BaFeO3 in C2/m; r²SCAN+U; mean atomic volume: 14 A^3/atom [measured: BaFeO3 (R3m): volume = 13.08 Å³/atom (293 K, diffraction)]
Al2Au3Ba in #191, spin-restricted; r2SCAN; mean atomic volume: 21 A^3/atom
SrKAs in #129; r²SCAN+rVV10; mean atomic volume: 37 A^3/atom
Cs3As in #148; r²SCAN+rVV10; mean atomic volume: 93 A^3/atom [measured: Cs3As (P63cm): volume = 46.77 Å³/atom (293 K, diffraction)]
CoF4 in P21/c; r²SCANh; mean atomic volume: 12 A^3/atom
AlGaTl2Te4 in #121; r2SCAN; mean atomic volume: 32 A^3/atom
Ga2TlKCs in #139; r2SCAN; mean atomic volume: 33 A^3/atom
Co4Y3B4N3 in #139; PBE; mean atomic volume: 11 A^3/atom
B2 CsI; r2SCAN; mean atomic volume: 49 A^3/atom [measured: volume = 47.62 Å³/atom (diffraction)]
Cu2PbSiS4 in #121; r2SCAN; mean atomic volume: 20 A^3/atom
Co2BeO4 in #227; r²SCAN+U; mean atomic volume: 8 A^3/atom
NbLaSiH in #129; r2SCAN; mean atomic volume: 18 A^3/atom
InScAg2S4 in #166; r2SCAN; mean atomic volume: 20 A^3/atom
OsCrBa2O6 in #160; r2SCAN; mean atomic volume: 13 A^3/atom
Co2BaN2 in #140; PBE; mean atomic volume: 17 A^3/atom
BOF in #82; r²SCAN0; mean atomic volume: 15 A^3/atom
CdNa2O2 in #14; r2SCAN; mean atomic volume: 15 A^3/atom
MnO in Pmn21; r2SCAN; mean atomic volume: 13 A^3/atom [measured: MnO (Fm-3m): volume = 10.97 Å³/atom (diffraction)]
Li3RbGeO4 in #2; r2SCAN; mean atomic volume: 12 A^3/atom
Fe(OH)Cl2·H2O in #4; r²SCAN+rVV10; mean atomic volume: 13 A^3/atom
VCsF4 in #123; r²SCAN+U+rVV10; mean atomic volume: 17 A^3/atom
CsGeIBr2 in #100; r²SCAN+rVV10; mean atomic volume: 36 A^3/atom
ScNbO4 in C2/m; r2SCAN; mean atomic volume: 15 A^3/atom
GaCo4Mn2Si in #123; r2SCAN; mean atomic volume: 11 A^3/atom
CaPd3Si2 in P6/mmm; r2SCAN; mean atomic volume: 17 A^3/atom
MoLaN3 in #33; r2SCAN; mean atomic volume: 13 A^3/atom
IrP2 in #14; r²SCAN+rVV10; mean atomic volume: 15 A^3/atom
MoOsLiO6 in #146; r2SCAN; mean atomic volume: 11 A^3/atom
RbZnSb in P63/mmc; HSEsol; mean atomic volume: 33 A^3/atom
MoHfSb4 in #8; r2SCAN; mean atomic volume: 23 A^3/atom
Ba2OS in #62; r2SCAN; mean atomic volume: 28 A^3/atom
Cs2NiO3 in Cmcm; r²SCAN+rVV10; mean atomic volume: 18 A^3/atom